DFT results

Mg2CuAlSe4 (I-42m) (-1.5% biaxial strain in the (100) plane) was studied in r²SCAN+D4+SOC, where its computed minimum direct band gap equals 2.012 eV. cotunnite hafnium dioxide (No. 62) (-1.2% biaxial strain in the (001) plane) was studied in r²SCAN (remark: without LO-TO splitting), where its top zone-centre optical mode equals 713 cm⁻¹. In experiments on unstrained HfO2 (P21/c), the highest zone-centre phonon is 773 cm⁻¹ (Raman scattering). Within PBEsol, rhombohedral perovskite lanthanum aluminum oxide (-3% biaxial strain in the (0001) plane) is found to have an energy difference ΔE with respect to the unstrained lattice of 28.25 meV per atom and a mean biaxial stress (tension positive) of -14.65 GPa. CdI2-type silicon(IV) sulfide (+1.2% shear strain between [11-20] and [0001]) was studied in PBEsol on HSE06 bands + SOC, where its isotropically averaged electron mobility μ_e at room temperature equals 95.46 cm²/(V s) and its orientation-averaged mobility of holes at room temperature equals 48.49 cm²/(V s). monoclinic Ba2Cl2La2OS3 (No. 6) was studied in r²SCAN, where its electron effective mass equals 0.66 mₑ. Within r²SCAN+D3(BJ), SiSSe (C2/m) (-4.5% biaxial strain in the (001) plane) is found to have a computed minimum direct band gap of 2.705 eV. monoclinic BiS6Sb3 (No. 8) was studied in HSE06+D3(BJ), where its computed bandgap equals 1.1 eV. monoclinic AgHgPS4 (No. 7) was studied in r²SCAN, where its ΔH_f equals -0.3 eV per atom. rhombohedral indium aluminum arsenide In3Al2As5 (No. 160) (+3% uniaxial strain along [0001]) was studied in MACE-MPA-0 (machine-learned potential) (remark: without LO-TO splitting), where its top zone-centre optical mode equals 321 cm⁻¹. Within AM05, hexagonal CaCdOS (No. 186) is found to have a one-third of the trace of the high-frequency dielectric tensor of 5.068, a directionally averaged long-wavelength refractive index of 2.251 and a signed birefringence (n_ε − n_ω) of -0.077. Within LDA, cubic intermetallic NbV2 (No. 227) is found to have an average DOS within approximately ±0.4 eV of the Fermi level of 1.322 states/eV per atom. Within r²SCAN, tetragonal intermetallic NbZn2Mg (No. 123) (on the lattice of NbZn2Al) is found to have an in-plane ρλ product of 13.49 10⁻¹⁶ Ω m² and an out-of-plane (c-axis) ρλ product of 19.63 10⁻¹⁶ Ω m².